Computed values

According to hybrid DFT (HSE06), MgYRh in P31m has a mean density of states in a window of roughly ±0.4 eV centred on EF of 0.449 states/eV per atom.
At the DFT (r2SCAN) level, a Hᵢ[0] center in La₂Pd₄InSi₃ in P-4m2 (supercell of 30 atoms) shows a mean density of states in a window of roughly ±0.4 eV centred on EF of 0.498 states/eV per atom.
At the DFT (PBEsol) level, Bi₂OSF₂(110) surface in Pmc2₁ (3.4 Å thick film) shows an electron affinity χ of 4.1 eV.
At the PET-OMat-S (machine-learned potential) level, an Au_Zn center in SrIrZn₂ in P6₃/mmc (1 of 16 replaced) shows an energy of substitution of 0.0 eV.
According to DFT (PBEsol), Si substituting for C (next to 6 Nb) in Nb3WAl2C2 in P3m1 (1 in 8) has a mean density of states in a window of roughly ±0.4 eV centred on EF of 0.398 states/eV per atom.
According to HSE06+D3(BJ), an In_Sn center in ZrSnS₃Se in Pmn2₁ (1 of 4 replaced) (remark: doubtful: it includes the strain energy of another functional's geometry) has an energy of substitution of 0.7 eV.
According to MACE-MPA-0 (machine-learned potential), a V_Cs[0] center in Cs₂Pt₃Te₄ in Fmmm (36-atom supercell, elemental reference states) has a formation energy E_f of 1.6 eV.
According to DFT (r2SCAN), a V_Rh[0] center (site 3 of 3) in Sr₂YRh₄Sb₃ in P-4m2 (30-atom supercell, elemental reference states) has a formation energy E_f of 0.9 eV.
At the DFT (PBEsol) level, a neutral Na vacancy (next to 6 Se) in NaZnSeH in R-3m (32-atom cell, from the pure elements) shows a formation energy E_f of 2.6 eV.
According to hybrid DFT (HSE06), SrPtZn(10-10) surface in P-62m (6.3 Å thick film) has a vacuum work function of 2.5 eV.
According to DFT (PBEsol), a V_As[0] center in AgGeAsO₅ in C2/c (32-atom supercell, elemental reference states) (remark: doubtful: the cell isn't fully relaxed) has a formation energy E_f of 6.8 eV.
At the DFT (PBEsol) level, a Hf_Zr center in Zr₂V₃Ir in P6₃/mmc (doped with 25% hafnium) shows a mean density of states in a window of roughly ±0.4 eV centred on EF of 1.034 states/eV per atom.
In the lab, Y2C (R-3m) shows a work function of 2.9 eV (polycrystal, photoelectron spectroscopy). At the DFT (r2SCAN) level, anti-CdCl2-type diyttrium carbide(10-11) surface (15.2 Å thick film) shows a vacuum work function of 2.8 eV.
At the DFT (r2SCAN) level, a Te_Br center in Cs₂SnBr₂Cl₄ in I4/mmm (1 of 8 replaced) shows an energy of substitution of 2.8 eV.
According to OFR2, a (100)-oriented film of PdAgF₄ (thickness ≈ 11 Å, indexed as {110} in the underlying tetragonal cell) has a vacuum work function of 6.2 eV.
At the r2SCAN+SOC level, a Sn_Si[0] center in SnGeSi in P-3m1 (supercell of 24 atoms) shows a mean density of states in a window of roughly ±0.4 eV centred on EF of 0.189 states/eV per atom.
At the DFT (r2SCAN) level, a Sc_Ti center (8-fold site) in Ti₅Sb₃ in P6₃/mcm (1 of 20 replaced) shows a mean density of states in a window of roughly ±0.4 eV centred on EF of 0.749 states/eV per atom, a spin polarisation near the Fermi level of 13.82 %, a total spin magnetic moment of the cell of 7.843 μB and a highest spin magnetic moment among all atomic sites of 0.530 μB.
According to r2SCAN+rVV10, Ga₄B₂As₅Sb in P3m1 has a theoretical E_gap (HOMO-LUMO) of 0.000 eV.
According to r2SCAN+rVV10, a freestanding sheet of GeSeTe in P2₁/m (2-layer-thick film) has a vacuum work function of 4.6 eV.
At the DFT (PBEsol) level, an As_Ge center in La₄GeTe₃ in Cmmm (1 of 4 replaced) shows an energy of substitution of -1.2 eV.
According to DFT (r2SCAN), the (010) surface of Ag2SbF8 in C2/m (7.7 Å film) has a mean NN distance of 2.006 Å, a geometric slab thickness excluding atomic radii of 6.510 Å and a closest atom–atom distance of 1.871 Å.
At the B1WC level, a V_P[0] center (7-fold site) in Ca₃Mg₂Cu₂P₄ in P-3m1 (supercell of 33 atoms) (remark: doubtful) shows a total spin magnetic moment of the cell of 0.500 μB and a highest spin magnetic moment among all atomic sites of 0.017 μB.
According to DFT (r2SCAN), a Zr_Ta center (12-fold site) in Ta₃B₂ in P4/mbm (1 of 24 replaced) has a cell parameter a of 6.197 Å, a lattice parameter c of 3.293 Å, an average of the 12 shortest interatomic distances from the doping site of 2.742 Å and a volume change per atom of 0.673 %.
At the vdW-DF2 level, Mg3RuPd2Sn3 in P-62m (remark: doubtful: it includes the strain energy of another functional's geometry) shows a formation energy of -0.3 eV per atom.
At the DFT (PBEsol) level, LaYZn₄Ga₄ in Cmmm shows a formation energy of -0.5 eV per atom.
At the hybrid DFT (HSE06) level, BaZn₂Al(11-20) surface in R3m (4.3 Å thick film) (remark: doubtful: it includes the strain energy of another functional's geometry) shows a surface formation energy of 0.6 J m-2.
At the DFT (PBEsol) level, Tl₃AgH₄ in Imm2 shows a reflectance at 589 nm of 53.32 %, an optical constant n at 589 nm of 4.215, a k at 589 nm of 2.987, an optical constant n at 193 nm of 0.927 and a k at 193 nm of 1.770.
At the r2SCAN+D3(BJ) level, a C_O center (4-fold site) in high-pressure clinoenstatite (magnesium metasilicate) in C2/c (doped with 8.33% carbon) shows a total spin magnetic moment of the cell of 2 μB and a highest spin magnetic moment among all atomic sites of 0.822 μB.
At the hybrid DFT (HSE06) level, GaAl₂As₃(010) surface in Cmc2₁ (10.4 Å thick film) shows a surface formation energy of 0.7 J m-2.
According to MEAM (force field), Mn₂Fe₂Co₃ in I4/mmm has an average volume per atom of 12 Å^3/atom.
According to HSEsol, PdNi₄AlP in P4/mmm has a mean density of states in a window of roughly ±0.4 eV centred on EF of 0.133 states/eV per atom.
At the DFT (PBEsol) level, RhCo₂(100) surface in P4/nmm (10.3 Å thick film) shows a mean NN distance of 2.420 Å, a geometric slab thickness excluding atomic radii of 8.997 Å and a closest atom–atom distance of 2.335 Å.